Simulation summary

In$_{4}$AgY$_{5}$ in P4/mmm, #123 was studied in BLYP, where its mean density of states in a window of roughly ±0.2 eV centred on E$_{F}$ equals 0.733 states/eV per atom.
TlNa$_{2}$Cl$_{5}$ in I4mm, #107 was studied in DFT-r2SCAN, where its median energy of optical excitations equals 8.907 eV.
Within DFT-HSE06, SrHOCl in C2/m, #12 is found to have a lattice constant a of 10.40 angstrom, a unit-cell parameter b of 4.230 angstrom, a length of lattice vector c of 7.203 angstrom, a crystal density of 3.045 g/cm^3, a mean distance to the closest neighbouring atom of 1.821 angstrom and a lattice angle β of the conventional cell of 105.5 °.
SnCd$_{2}$Se$_{3}$S in Cm, #8 (+3.6% uniaxial strain parallel to [001]) was studied in DFT-PBEsol, where its average electron effective mass equals 0.14 mₑ.
Within PET-OMat-S (machine-learned potential), davemaoite (CaSiO$_{3}$) in Pm$\bar{3}$m, #221 (-3% uniaxial strain parallel to [001]) is found to have an atomic volume of 9 Å³ per atom. In experiments on unstrained CaSiO3 (P-1), the volume is 13.36 Å³/atom (diffraction).
Within DFT-PBEsol, TiNb$_{8}$ in I4/mmm, #139 is found to have an atomic volume of 17 Å³ per atom.
stannite Cu2ZnSiS4 in I-42m (-1.6% biaxial strain in the (110) plane) was studied in DFT-PBEsol, where its atomic volume equals 17 Å³ per atom. As measured, unstrained Cu2ZnSiS4 (Pmn21) has a volume of 18.26 Å³/atom (296 K, diffraction).
Sn$_{2}$ZrHfS$_{8}$ in P2/m, #10 (+4.5% shear deformation between [100] and [010]) was studied in rev-vdW-DF2, where its strain energy per atom equals 5.363 meV/atom and its shear stress σ$_{s}$ equals 1.663 GPa.